Simulation summary

Q: What does PBEsol give for tetragonal zirconium titanate (ZrTiO4) [#141]?
A: The mass density is 4.605 g/cm^3, the mean nearest-neighbor separation is 1.850 Å, the lattice constant a is 6.791 Å, the unit cell dimension c is 6.352 Å and the average nearest-neighbor distance at the 4-coordinate Ti site is 1.798 Å.
Measurements on ZrTiO4 (orthorhombic, Pbcn) find a density of 5.15 g/cm³ (theoretical density from unit cell).

Task: estimate the PBEsol result for K2Te [Fm-3m].
Answer: mass density 2.573 g/cm^3, mean nearest-neighbor separation 3.507 Å, lattice constant a 8.099 Å and average nearest-neighbor distance at the 4-coordinate K site 3.507 Å
Experimentally, it has a density of 2.51 g/cm³ (fluorite, X-ray) and a = 8.152 Å (diffraction).